DFT results

Compound	Space group	Case	experimental value	Theory	Remark	Result
VSn2O6	P42/mnm, No. 136	-	-	r2SCAN	not the ground state	highest spin magnetic moment among all atomic sites 1.004 μB; median of the optical transition energies 6.351 eV
C8H28F6N2O4V2	P-1, No. 2	at 0.5 GPa	-	rVV10	-	highest spin magnetic moment among all atomic sites 0.750 μB
Co2Ir3Al4	Pmmm, No. 47	spins up-up-down	-	AM05	-	highest spin magnetic moment among all atomic sites 1.742 μB
BaFeRhO6	P312, No. 149	at 3 GPa	-	HSE06	doubtful	highest spin magnetic moment among all atomic sites 2.693 μB
Ba2ReNiO6	Fm-3m, No. 225	-	Ba2ReNiO6 (six-layer hexagonal, P3m1): ordered moment = 1.6 μB (for Ni, along c, neutron powder diffraction)	LDA	-	highest spin magnetic moment among all atomic sites 1.300 μB
LiFeSn2O6	R3, No. 146	spins up-up-down	-	WC+U	-	highest spin magnetic moment among all atomic sites 4.170 μB; energy relative to the FM-initialized state -0.238 meV per Fe atom
K2CuC2O6	Fdd2, No. 43	-	-	AM05	-	highest spin magnetic moment among all atomic sites 0.525 μB
AgMnZnAsTe4	I-4, No. 82	-	-	PBEsol	-	highest spin magnetic moment among all atomic sites 4.063 μB; harmonic average of the effective mass of holes over crystal directions 0.537 m_0
Pu2SOF2	P-4m2	P-4m2 order with 33% unlike pairs	-	PBEsol	-	highest spin magnetic moment among all atomic sites 4.527 μB
NGO	Pnma, No. 62	+3% biaxial strain in the (001) plane	unstrained NdGaO3 (Pnma): ordered moment = 1.1 μB (for Nd, powder neutron diffraction)	LAK	-	highest spin magnetic moment among all atomic sites 2.729 μB
Na2Mn3Cl8	R-3m, No. 166	spins up-up-down	-	B1WC	-	highest spin magnetic moment among all atomic sites 4.521 μB; relative total energy (ferromagnetic start = 0) -4.076 meV per Mn atom
LiFeSe2	P63mc, No. 186	-	-	r2SCAN	-	highest spin magnetic moment among all atomic sites 1.164 μB
CuMnO2	P-1, No. 2	-	ordered moment = 3.05 μB (triclinic, magnetically ordered, powder, for Mn, earlier neutron diffraction)	HSE06	-	highest spin magnetic moment among all atomic sites 3.768 μB
H2V2O5	C2/m, No. 12	+2.4% biaxial strain in the (001) plane, other dimensions held	-	r2SCAN	-	highest spin magnetic moment among all atomic sites 1.068 μB; E_strain 6.851 meV per atom; mean biaxial stress (tension positive) 5.149 GPa
YbFe2O4	C2/m, No. 12	-	-	HSE06	4f moments left out	highest spin magnetic moment among all atomic sites 4.082 μB
manganese monosulfide	P63mc, No. 186	-	ordered moment = 5 μB (wurtzite, for Mn)	HSE06	not the ground state	highest spin magnetic moment among all atomic sites 4.547 μB